Simulation summary

crystal, symmetry, system, theory, remark, result, measured
Ni2AgSn, No. 225, under biaxial strain of +2.4% in the (111) plane, PET-OMat-S (machine-learned potential), -, cell volume per atom 15.2 Å^3/atom, -
Co6ZrSiGe5, No. 183, P = 10 GPa, r2SCAN meta-GGA, -, computed band gap 0.00 eV, -
TaO2F, P4/mmm, "-3.6% uniaxial strain along [001], other dimensions held", DFT (PBE), -, strain energy per atom 24.33 meV atom⁻¹; uniaxial normal stress (compression negative) -14.40 GPa, -
Mo4AlSe8, No. 216, -, MACE-MPA-0 (machine-learned potential), -, lowest zone-centre optic mode frequency (negative when imaginary) 48.53 cm⁻¹, -
ScTaCl8, No. 3, -, SevenNet-l3i5+D3(BJ) (machine-learned potential), -, formation energy -1.72 eV/atom, -
ordered Cd0.5Zn0.5S0.5Se0.5, No. 156, P = 4 GPa, LAK, -, computed direct band gap 1.487 eV, "Cd0.5Zn0.5S0.5Se0.5 (wurtzite, P63mc): band gap = 2.45 eV (film, 300 K, optical transmission)"
PbFe2TiO6, R3, -, DFT (PBEsol), -, cell volume per atom 11.2 Å^3/atom, -
TaN, No. 194, -, PBE+rVV10L, doubtful: it includes the strain energy of another functional's geometry, formation energy -1.04 eV/atom, TaN (phase not stated): formation enthalpy = -252 kJ/mol (298 K)
Cd3Be3SSe5, P3m1, -4.5% biaxial strain in the (0001) plane, DFT (PBE), -, orientationally averaged effective hole mass (harmonic average) 0.306 m0; strain energy per atom 30.69 meV atom⁻¹; direction-averaged in-plane stress σ_ip (positive for tension) -5.191 GPa, -
AlBN2, No. 156, uniaxial strain ∥ [0001]: +1.2%, BLYP, -, "orientationally averaged electronic relative permittivity ε_r,∞ 4.741; directionally averaged long-wavelength refractive index 2.178; optical anisotropy Δn (n_e − n_o) 0.014", -
CoPt3Al6, No. 156, "biaxially strained by +2.4% in the (0001) plane, cell otherwise fixed", SevenNet-0 (machine-learned potential), -, strain energy per atom 15.17 meV atom⁻¹; direction-averaged in-plane stress σ_ip (positive for tension) 6.031 GPa, -
Hf4PtSi3, No. 6, under biaxial strain of +1.5% in the (001) plane, PET-OMat-S (machine-learned potential), -, cell volume per atom 18.2 Å^3/atom, -
Sc3AlN4, Cmmm, +1% uniaxial strain along [001], HSE06 hybrid DFT, -, computed band gap 1.23 eV, -
ordered Mg0.375Cd0.5Hg0.125S, No. 6, -, PW91, -, orientationally averaged effective hole mass (harmonic average) 0.458 m0, -
InLiO, No. 12, -, r2SCAN meta-GGA, -, cell length a 6.344 angstrom; b 7.217 angstrom; length of lattice vector c 8.577 angstrom; ρ 4.662 g cm⁻³; avg. NN distance r_NN 2.014 angstrom; angle between the a and c axes of the conventional cell 91.69 deg, -
Zn2HgS2Se, No. 8, -, DFT-LDA, -, avg. NN distance at the Zn site (4 neighbors) 2.341 angstrom, -